Calculated properties

We ran r2SCAN+U on Rb₅Co₂O₇ [#64] and found that its mean atomic volume is 20 Å3/atom.

We ran r2SCAN+rVV10 on Cs₂PtI₅ [#123] and found that its mean atomic volume is 44 Å3/atom.

When olivine-type BeAl₂O₄ is calculated with PBE0, the computed minimum direct energy gap is 9.13 eV, the density ρ is 3.72 g/cc and the energy relative to competing phases is -16 meV per atom. Measurements on BeAl2O4 (Pnma) find a band gap of 9.0 eV (approximate value) and a density of 3.65 g/cm³ (chrysoberyl).

When Pb₂ScRuO₆ [#12] is calculated with DFT (r2SCAN), the site magnetic moment (max.) is 1.47 Bohr magnetons, the saturation magnetization is 0.00 T and the E(lowest non-FM order) − E(FM) is -75.9 meV per magnetic atom.

We ran DFT (r2SCAN) on CeFeCoP₂ [#119] and found that its density ρ is 7.18 g/cc, its energy relative to competing phases is 29 meV per atom, its cohesive energy per atom is 4.96 eV per atom and its D(EF) is 0.50 per eV per atom.

When CrNi₆As [#225] is calculated with DFT (PBE), the density ρ is 8.71 g/cc, the energy relative to competing phases is 59 meV per atom, the cohesive energy per atom is 4.51 eV per atom and the D(EF) is 0.74 per eV per atom.

We ran hybrid DFT (HSE06) on EuGaSn [#194] and found that its computed electronic band gap is 0.0 eV.

When Tl₂O [#164] is calculated with r2SCAN+rVV10, the E_f is -0.7 eV per atom. As measured, Tl2O (R-3m) has a formation enthalpy of -178.7 kJ/mol (298 K).

When Ba₂CaWO₆ [#87] is calculated with G₀W₀@r2SCAN, the offset of the lowest direct bandgap above the fundamental bandgap in one-shot GW before excitonic corrections is 0.02 eV.

We ran DFT (PBE) on CsPb [#15] and found that its E_f is -0.2 eV per atom.

When Ca₂Ru₃CuGe₄ [#115] is calculated with DFT (r2SCAN), the computed electronic band gap is 0.0 eV.

When CsBaBiWO₆ [#216] is calculated with DFT (r2SCAN), the net magnetization is 0.0 μ_B/atom.

We ran DFT (r2SCAN) on ScCr₃S₆ [#146] and found that its mean atomic volume is 18 Å3/atom.

We ran DFT (r2SCAN) on LiScO2 [R-3m] and found that its mean atomic volume is 10 Å3/atom.

When FeCrBr₆ [#43] is calculated with r2SCAN+rVV10, the computed electronic band gap is 1.1 eV.

When CsI [#225] is calculated with r2SCAN+U, the mean atomic volume is 59 Å3/atom. Measurements on CsI (Pm-3m) find a volume of 47.62 Å³/atom (diffraction).

We ran hybrid DFT (HSE06) on Ba4Sr2Ta2O11 [Amm2] and found that its mean atomic volume is 17 Å3/atom.

When Gd₂Si₂B [#63] is calculated with DFT (r2SCAN), the density ρ is 5.97 g/cc, the energy relative to competing phases is 511 meV per atom, the cohesive energy per atom is 4.97 eV per atom and the D(EF) is 0.28 per eV per atom.

When NaCl₃ [#7] is calculated with hybrid DFT (HSE06), the computed minimum direct energy gap is 3.90 eV.

When Ba₂FeSbO₆ [#123] is calculated with DFT (r2SCAN), the density ρ is 6.80 g/cc, the energy relative to competing phases is 19 meV per atom and the cohesive energy per atom is 5.17 eV per atom.

When ZrH₃ [#225] is calculated with DFT (PBE), the mean atomic volume is 7 Å3/atom.

We ran r2SCAN+U on FeSbO₄ [#13] and found that its density ρ is 6.12 g/cc and its energy relative to competing phases is 13 meV per atom. Experimentally, FeSbO4 (rutile, P42/mnm) has a density of 6 g/cm³ (powder).

We ran an optimally tuned hybrid (PBE-based) on Rb₂LiAlF₆ [#225] and found that its SR exact-exchange weight from optimal tuning is 45.2 % and its spatial spread of the Wannier orbital on which the hybrid functional is tuned is 0.95 Å².

We ran PET-MAD on NaRh2AsO6 [C2/m] (temperature: 800) and found that its average coefficient of linear thermal expansion between 300 K and 800 K from MD simulations using a universal machine-learning potential is 18.9 10⁻⁶/K and its α_max − α_min among the a, b and c axes (300 K to 800 K, uMLIP-MD) is 30.7 10⁻⁶/K.